When PbCd₂S₃ [P1] is calculated with GGA-PBE (remark: doubtful: the cells may differ in a second way, such as a distortion that only some of them made, so their differences needn't come from the stated change), the V/N is 26.5 Å³ per atom.
We ran PET-MAD-S 1.6 (machine-learned potential) on SiSn [P-3m1] and found that its VRH shear modulus G is 25.77 GPa, its VRH Young's modulus is 66.82 GPa, its C11 is 81.85 GPa, its C12 is 35.29 GPa, its C13 is 35.67 GPa and its C33 is 122.5 GPa.
When Ni4Hg3Sn3 [P2/m] (+1.5% biaxial strain in the (001) plane, other dimensions held) is calculated with GGA-PBE, the N(E) within ~0.2 eV of EF is 0.529 states/eV per atom, the E(ε) − E(0) is 4.801 meV per atom and the average in-plane stress (tensile positive) is 2.789 GPa.
We ran GGA-PBEsol on In₂AsP [P4̄m2] (+1.2% biaxial strain in the (001) plane) and found that its E(ε) − E(0) is 1.818 meV per atom and its average in-plane stress (tensile positive) is 0.878 GPa.
We ran rev-vdW-DF2 on Fe2P-type palladium silicide (at 5 GPa) and found that its V/N is 14.0 Å³ per atom. As measured, Pd2Si (P-62m) at ambient pressure has a volume of 13.94 Å³/atom (diffraction).
We ran r²SCAN on WPb₂ [P6₂22] and found that its V/N is 22.2 Å³ per atom.
When ZrNbMo₂N₄ [P2/m] (+1.5% biaxial strain in the (001) plane) is calculated with GGA-PBEsol, the d_max from N to its first coordination shell is 2.272 Å and the ε⊥ (normal to the (001) plane) is -0.707 %.
We ran Stillinger-Weber (force field) on Cd₃SSe₂ [R3] (+3% biaxial strain in the (0001) plane) and found that its V/N is 27.9 Å³ per atom.
When MgZnO₂ [R3m] (+2.4% biaxial strain in the (0001) plane) is calculated with GGA-PBEsol, the effective mass of electrons is 0.23 m_0.
When Zn₂SnSiO₆ [R3] (+2% biaxial strain in the (11-20) plane) is calculated with HSE06@PBE, the theoretical band gap is 3.70 eV.
When bismuth oxytelluride (Bi₂O₂Te) [I4/mmm] is calculated with GGA-PBEsol, the N(EF) is 0.040 states/eV per atom.
We ran DFT-LDA on Sr2FeCuO6 [Fm-3m] and found that its magnetic moment is 0.37 Bohr magnetons per atom.
We ran optB88-vdW on SiO2 [Pccn] (+1% biaxial strain in the (100) plane) (remark: doubtful) and found that its mh* (harmonic average over directions) is 2.268 m_0.
We ran MACE-MPA-0 (machine-learned potential) on TaRuCo2 [P4/mmm] (+1.8% shear strain between [110] and [001]) and found that its E(ε) − E(0) is 2.021 meV per atom and its shearing stress (τ) is 2.747 GPa.
We ran SCAN on fcc nickel and found that its Debye temperature from elastic constants is 550.4 K. Measurements on it find a Debye temperature of 440 K (calorimetric, fit at T near theta/2).
We ran r²SCAN on BaMnIn₄O₈ [Imm2] and found that its magnetic moment is 0.36 Bohr magnetons per atom.